At the r²SCAN+rVV10 level, wurtzite-stannite Ag2HgSnSe4 shows a bulk elastic modulus of 48 GPa. At the r²SCAN+rVV10 level, Al4SnSb2Te [I-42m] shows a bulk elastic modulus of 53 GPa. According to r²SCAN+rVV10, AuGeAs [C2] has a bulk elastic modulus of 80 GPa. At the DFT-r2SCAN level, TmRhZn [Pnma] shows a bulk elastic modulus of 117 GPa. According to r²SCAN+U+rVV10, Cu8V7ReO32 [Cm] has a bulk elastic modulus of 92 GPa. At the DFT-r2SCAN level, Ag2SiS3 [Cmc2_1] shows a bulk elastic modulus of 57 GPa. At the r²SCAN+rVV10 level, BaSr2Br6 [P-31m] shows a bulk elastic modulus of 21 GPa. At the DFT-r2SCAN level, Tb2MgGe2 [P4/mbm] shows a bulk elastic modulus of 79 GPa. At the DFT-r2SCAN level, La2W3O12 [Pbcn] shows a bulk elastic modulus of 33 GPa. When La2W3O12 (C2/c) is measured, the bulk modulus is 63.4 GPa (powder, diamond-anvil-cell XRD to 6 GPa). At the r²SCAN+rVV10 level, Ba2CaAs2 [Cmcm] shows a bulk elastic modulus of 35 GPa. According to DFT-r2SCAN, Co5Au3 [Cmmm] has a bulk elastic modulus of 166 GPa. At the DFT-r2SCAN level, Ti3Zn3C [Fd-3m] shows a bulk elastic modulus of 140 GPa. At the DFT-r2SCAN level, ScTaOs2 [Fm-3m] shows a bulk elastic modulus of 249 GPa. At the r²SCAN+rVV10 level, Pb2BrClF2 [P4/nmm] shows a bulk elastic modulus of 52 GPa. According to DFT-r2SCAN, CsNb6S8 [P-3] has a bulk elastic modulus of 100 GPa. At the DFT-r2SCAN level, Li4Sr3Si2N6 [C2/m] shows a bulk elastic modulus of 99 GPa.